First-principles data

We ran HSE06 on hexagonal lanthanum bromide (+1.2% biaxial strain parallel to (0001)) and found that its calculated minimum direct band gap is 4.506 eV. As measured, unstrained LaBr3 (P63/m) has an optical gap of 5.4 eV (10 K, synchrotron luminescence excitation spectra).